DFT results

Task: estimate the r2SCAN result for the (0001) Al3Zr10Sb3 surface (space group P-62m).
Answer: E_surf 1.51 J/m2

Q: What does r2SCAN give for La2SiN3 (space group C2/m)?
A: The ΔEf is -1.28 eV/atom.

Q: What does r2SCAN give for ZnNd2BaS5 (space group I4/mcm)?
A: The a-axis lattice thermal conductivity at room temperature (r2SCAN, phonon BTE) is 1.43 W m-1 K-1, the BTE-calculated b-direction phonon thermal conductivity κph at room temperature in r2SCAN is 1.43 W m-1 K-1, the r2SCAN BTE lattice thermal conductivity along c at room temperature is 1.37 W m-1 K-1, the cutoff MFP giving half of the total lattice thermal conductivity at room temperature by the BTE with the r2SCAN meta-GGA is 19.0 nm, the average lattice thermal conductivity κL at room temperature without isotope scattering (Boltzmann transport equation, r2SCAN) is 1.42 W m-1 K-1 and the 4ph scattering rate Γ_4ph normalised by the total rate for heat-carrying modes at room temperature (BTE with r2SCAN force constants) is 8.4 %.

Experiment gives Ga2AsP (alloy, F-43m) a band gap of 2.0 eV (300 K).
Task: estimate the r2SCAN result for CuPt-ordered Ga2AsP (space group R3m).
Answer: calculated band gap 1.46 eV